At the HSE06 level, the (1 0 0) face of AgHg2BS4 (Pmn2_1) (top layer S, then Hg, from the bulk band edges) shows an E_vac − E_CBM of 4.7 eV. According to HSE06, the (001) surface of Mn2CrSbO6 (P21/c) (ending in Mn2O2 over 2 O, from the bulk band edges) has an E_vac − E_CBM of 2.3 eV. At the HSE06 level, the (1 0 0) face of herzenbergite (SnS) (top layer Sn, then S, from the bulk band edges) shows an E_vac − E_CBM of 3.5 eV. Experiment gives it an electron affinity of 3.78 eV (orthorhombic (GeS-type, Pnma), (100) face, photoemission plus optical absorption). At the r2SCAN+U level, the (0 1 0) face of Ni2P2O7 (C2/m) (top layer Ni, then 2 O, from the bulk band edges) shows an E_vac − E_CBM of 3.1 eV. According to r²SCAN, the (0 0 1) face of CuAuSe4 (P2_1/m) (top layer Se, then Cu, from the bulk band edges) has an E_vac − E_CBM of 4.9 eV. According to r²SCAN, the (10-10) face of BaZn3ScGaO7 (P6_3mc) (top layer 2 O, then BaZnScO, from the bulk band edges) has an E_vac − E_CBM of 2.7 eV. At the r²SCAN level, the (001) surface of Ca2MgMoO6 (P21/c) (ending in 2 O over MgMo, from the bulk band edges) shows an E_vac − E_CBM of 4.0 eV. At the r²SCAN level, the (1 1 0) face of CuMnCrO4 (Imma) (top layer half a layer of Cu, then MnCrO2, from the bulk band edges) shows an E_vac − E_CBM of 4.1 eV.